First-principles data

WC run on Pt7Cu (Fm-3m) (remark: doubtful) finished: density of states N(E) averaged over approximately E_F ± 0.2 eV = 1.162 states/eV per atom
HSE06@PBE run on Zr3HfO8 (P-4m2) finished: computed smallest valence-to-conduction band gap at the same k-point = 6.187 eV
LDA run on ScKO2 (R-3m) finished: computed E_g = 3.46 eV
optB88-vdW run on Mo2W2S3Te5 (Pm) finished: directionally averaged hole effective mass (harmonic mean) = 1.883 m0
SevenNet-0 (machine-learned potential) run on Cu2ClI (P3m1) finished: bulk modulus K = 47 GPa
GGA-PBEsol run on Li2TaNbO6 (R3) finished: directionally averaged hole effective mass (harmonic mean) = 1.945 m0
rigid-ion Morse (force field) run on Si2GeO6 (C2), +2.4% biaxial strain in the (001) plane finished: strain-induced change in total energy = 3.478 meV atom⁻¹, average in-plane stress (σ_xx + σ_yy)/2 (tensile > 0) = 1.672 GPa
PBE+D3(BJ) run on MoWS2Se2 (P-6m2) finished: length of lattice vector a = 3.214 angstrom, lattice parameter c = 12.41 angstrom, volumetric mass density = 7.505 g/cm³, mean nearest-neighbour distance = 2.469 angstrom, shortest Mo–neighbor distance in the first coordination shell = 2.414 angstrom, longest Mo bond length in the first coordination shell = 2.414 angstrom
r²SCAN run on GaIn2Sb3 (P3m1) finished: density of states N(E) averaged over approximately E_F ± 0.2 eV = 0.015 states/eV per atom
GGA-PBEsol run on Lu2CoAl8 (P4/mmm), at 6 GPa finished: computed E_g = 0.00 eV
GGA-PBE run on V4BiAgO12 (P-1), +1.5% uniaxial strain along [010] finished: strain-induced change in total energy = 1.127 meV atom⁻¹, uniaxial stress (tension positive) = 1.699 GPa
GGA-PBEsol run on Rh4CuCoO8 (F-43m), -2.25% uniaxial strain along [001], other dimensions held (remark: doubtful) finished: density of states N(E) averaged over approximately E_F ± 0.4 eV = 0.431 states/eV per atom, spin polarization P close to the Fermi level = -25.59 %, strain-induced change in total energy = 4.579 meV atom⁻¹
MACE-MPA-0 (machine-learned potential) run on spinel In2MgO4 finished: V/N = 13.2 Å^3/atom
BLYP run on LiRbGe2Cl6 (P4/mmm), at 3 GPa finished: electron effective mass m* = 0.12 m0
r²SCAN run on WN (P63mc), on the lattice of NbN finished: density of states N(E) averaged over approximately E_F ± 0.2 eV = 0.777 states/eV per atom, Fermi velocity averaged over the Fermi surface = 3.731 10⁵ m/s
GGA-PBEsol run on Sn2Cu3Ni3 (Amm2), +0.75% biaxial strain in the (001) plane finished: longest Sn bond length in the first coordination shell = 2.717 angstrom, lattice strain perpendicular to the (001) planes = -0.746 %
PET-OMat-S (machine-learned potential) run on CuBaF4 (Cmc21), -2% uniaxial strain along [100] finished: strain-induced change in total energy = 0.472 meV atom⁻¹, uniaxial stress (tension positive) = -0.483 GPa
GGA-PBEsol run on Ca2In3As3 (P4mm) finished: length of lattice vector a = 4.425 angstrom, lattice parameter c = 9.427 angstrom, volumetric mass density = 5.841 g/cm³, mean nearest-neighbour distance = 2.968 angstrom, shortest Ca–neighbor distance in the first coordination shell = 3.007 angstrom, longest Ca bond length in the first coordination shell = 3.589 angstrom
GGA-PBE run on TiHf4CN4 (R3m), +0.75% uniaxial strain along [11-20] finished: mean transverse strain ε_trans = -0.189 %
MEAM (force field) run on Ni3Mn (P4/mmm), +0.8% uniaxial strain along [001] finished: V/N = 11.3 Å^3/atom; vs experiment: unstrained Ni3Mn (Pm-3m): volume 11.60 Å³/atom (diffraction)
LDA run on ScNaF4 (P-6), -1% biaxial strain in the (11-20) plane (remark: doubtful) finished: electron effective mass m* = 6.65 m0
GGA-PBEsol run on GaBAsSb (P3m1) finished: V/N = 19.4 Å^3/atom
GGA-PBE run on AlFe2B2 MAB phase, -1% biaxial strain in the (100) plane finished: length of lattice vector a = 2.933 angstrom, unit cell dimension b = 10.91 angstrom, lattice parameter c = 2.824 angstrom, volumetric mass density = 5.890 g/cm³, mean nearest-neighbour distance = 2.006 angstrom, shortest Al–neighbor distance in the first coordination shell = 2.252 angstrom; vs experiment: AlFe2B2 (Cmmm): a = 2.917, b = 11.033, c = 2.866 Å (single crystal, 293 K, single-crystal X-ray diffraction, on the paper's own axes)
HSE03 run on Nb2CaBaO6 (P4/mmm) finished: computed E_g = 0.00 eV
GFN1-xTB (tight binding) run on InN, -1.5% biaxial strain in the (0001) plane finished: V/N = 17.1 Å^3/atom; vs experiment: unstrained InN (P63mc): volume 15.39 Å³/atom (diffraction)
r²SCAN run on Be2Ir4GaAl (R-3m), +1.6% biaxial strain in the (0001) plane finished: lattice strain perpendicular to the (0001) planes = -1.276 %
HSE06@PBE run on matlockite-type BaFCl, at 1 GPa finished: computed E_g = 6.84 eV
PET-OMAD-S (machine-learned potential) run on Hf4Si3Ge (Cmmm) finished: VRH shear modulus G = 33.38 GPa, Young's modulus (Voigt–Reuss–Hill average) = 91.98 GPa
GGA-PBE run on ScLuAl2O6 (Pmma), at 4 GPa finished: directionally averaged hole effective mass (harmonic mean) = 1.152 m0
LDA run on RuTiSr2O6 (P4/mmm) finished: V/N = 11.5 Å^3/atom
LDA run on InGaAl2O6 (Cm), +0.5% biaxial strain in the (001) plane finished: length of lattice vector a = 11.42 angstrom, unit cell dimension b = 2.999 angstrom, lattice parameter c = 6.152 angstrom, volumetric mass density = 5.467 g/cm³, mean nearest-neighbour distance = 1.868 angstrom, shortest O–neighbor distance in the first coordination shell = 1.743 angstrom
PET-OMAD-S (machine-learned potential) run on NbC (F-43m) finished: bulk modulus K = 206 GPa; vs experiment: NbC (NaCl type, Fm-3m): bulk modulus 311 GPa